Computed values

| crystal | symmetry | system | functional | remark | result | experiment |
|---|---|---|---|---|---|---|
| WMoSe2Te2 | P-6m2 | +2% uniaxial strain along [11-20] | LDA | - | theoretical smallest direct gap 0.734 eV | - |
| CdCl$_{2}$ | - | two-dimensional structure, strained +1.6% along both in-plane axes | PBE | - | E$_{strain}$ 2.654 meV per atom; mean in-plane 2D stress (positive = tensile) 0.584 N/m | - |
| Co$_{2}$Pt$_{3}$Si$_{10}$ | I4/mmm, #139 | under 6 GPa | PET-MAD-S 1.6 (machine-learned potential) | - | mean atomic volume 14.0 Å3/atom | - |
| MgO$_{4}$W | I4$_{1}$/amd, #141 | - | LDA | - | effective mass of electrons 1.74 m_0 | - |
| PtCo3CuAl3 | P4mm | - | PET-OMat-S (machine-learned potential) | - | single-crystal elastic constant C44 124.2 GPa; Poisson's ratio (Voigt–Reuss–Hill average) 0.305; longitudinal wave speed c$_{L}$ in a polycrystal 5.643 km s⁻¹; speed of sound (shear waves, polycrystal) 2.990 km s⁻¹; elastic-constant Debye temperature T$_{D}$ 432.2 K | - |
| lonsdaleite (C) | P63/mmc | - | PBEsol | - | lowest zone-center optical phonon frequency (negative if imaginary) 522.3 cm⁻¹ | - |
| Au4CuAgSn6 | P3m1 | - | rSCAN | doubtful: it includes the strain energy of another functional's geometry | ΔH$_{f}$ -0.08 eV per atom | - |
| O$_{6}$SnSrTi$_{2}$ | P4mm, #99 | - | PBE+U | doubtful | reciprocal of the direction-averaged inverse hole effective mass 0.843 m_0 | - |
| Ga$_{2}$InSb$_{3}$ | I-4m2, #119 | - | r2SCAN | - | cell parameter a 4.442 Å; c 18.80 Å; ρ$_{calc}$ 5.546 g/cm^3; mean nearest-neighbour distance 2.697 Å; minimum first-shell distance around Ga 2.674 Å; longest Ga–neighbour distance in the first coordination sphere 2.679 Å | - |
| rock-salt ClCs | Fm-3m, #225 | uniaxial strain ∥ [110]: -1% | PET-OMAD-S (machine-learned potential) | - | mean atomic volume 40.7 Å3/atom | unstrained ClCs (Fm-3m): volume = 43.24 Å³/atom (diffraction) |
| ScInAl2N4 | P3m1 | -2.25% biaxial strain in the (11-20) plane | PBE | - | low-frequency dielectric constant 11.0 | - |
| BiO$_{6}$Sr$_{2}$Ta | R-3, #148 | - | SevenNet-0 (machine-learned potential) | - | mean atomic volume 15.2 Å3/atom | - |